Calculated properties

## ordered NiGe₀.₂₅Si₀.₇₅ in P2₁, monoclinic, (001) plane strained biaxially by -1.5%
DFT-PBEsol results
volume: 12.0 Å³/atom

## Co₅F₅NaO₃ in Cm, monoclinic
SevenNet-0 (machine-learned potential) results
remark: not the ground state; without LO-TO splitting
maximum zone-center phonon frequency (no LO-TO splitting): 513 1/cm

## CdI2-type PtSe₂, (0001) plane strained biaxially by -3%
MS2 results
mean density of states in a window of roughly ±0.2 eV centred on EF: 0.176 states/eV per atom
mean magnitude of the group velocity on the Fermi surface: 4.134 10⁵ m/s

## cubic Br₃CsPb, ε_[111] = -1.6%, uniaxial
DFT (r2SCAN) results
mh* (harmonic average over directions): 0.176 mₑ
E_strain: 0.476 meV per atom
axial stress under uniaxial loading (tensile positive): -0.214 GPa
observed: unstrained Br3CsPb (Pnma): hole mass = 0.24 m_e (single crystal, angle-resolved photoelectron spectroscopy)

## NiBi2HfO6 in R3
DFT-PBEsol results
remark: doubtful
cell parameter along the c axis: 14.06 Å
mean Hf-site bond distance (CN = 6): 2.089 Å

## Al₂C₄Nb₃Ti₃ in P3̄m1, trigonal, +2% biaxial strain in (0001), no Poisson relaxation
DFT-PBEsol results
mean density of states in a window of roughly ±0.4 eV centred on EF: 0.330 states/eV per atom
E_strain: 14.51 meV per atom
half-trace of the in-plane stress tensor (compression negative): 8.866 GPa

## Hf4CrN5 in I4/m
SevenNet-l3i5 (machine-learned potential) results
c44: 74.57 GPa
ν (Hill average): 0.361
polycrystalline P-wave velocity: 5.362 km/s
speed of sound (shear waves, polycrystal): 2.503 km/s
Debye temperature derived from elastic moduli: 372.6 K

## Li₄O₈Rh₃Ta in R3̄m, rhombohedral
DFT-PBEsol results
mean density of states in a window of roughly ±0.4 eV centred on EF: 0.283 states/eV per atom
spin polarization around the Fermi energy: 58.60 %
max. atomic spin moment ms: 0.489 μ_B

## 2H-Se₂W, (0001) plane strained biaxially by +3%
PBE+D3(BJ) results
E_strain: 24.09 meV per atom
half-trace of the in-plane stress tensor (compression negative): 6.243 GPa

## GaKSe₂ in I4̄2d, tetragonal, (001) plane strained biaxially by +2.4%
HSE06@PBE results
calculated energy band gap: 2.38 eV

## CuO in P4₂/mmc, tetragonal, ε_[100] = +2%, uniaxial
PET-OMat-S (machine-learned potential) results
volume: 11.2 Å³/atom
observed: unstrained CuO (C2/c): volume = 10.13 Å³/atom (diffraction)

## Ru4Ge3Si in R3
DFT-PBE results
remark: doubtful: it includes the strain energy of another functional's geometry
E_f: -0.32 eV atom⁻¹

## Li2TaNbO6 in R3
RPBE results
volume: 11.9 Å³/atom

## GaAl2BSb4 in Pmm2
MACE-MPA-0 (machine-learned potential) results
G_VRH: 23.80 GPa
polycrystalline Young's modulus (Hill): 62.75 GPa
ν (Hill average): 0.318
Vickers hardness HV from an empirical formula: 3.595 GPa
polycrystalline P-wave velocity: 4.301 km/s
speed of sound (shear waves, polycrystal): 2.222 km/s

## Cs₆Gd₄Hg₁₂Tl in Immm, orthorhombic
PBE+U results
max. atomic spin moment ms: 7.060 μ_B

## HfS₈Sn₂Ta, isolated sheet, both in-plane lattice constants changed by +1.5%
DFT (LDA) results
mean density of states in a window of roughly ±0.2 eV centred on EF: 0.146 states/eV per atom
E_strain: 4.772 meV per atom
mean in-plane stress (σxx + σyy)/2 (negative in compression): 1.297 N/m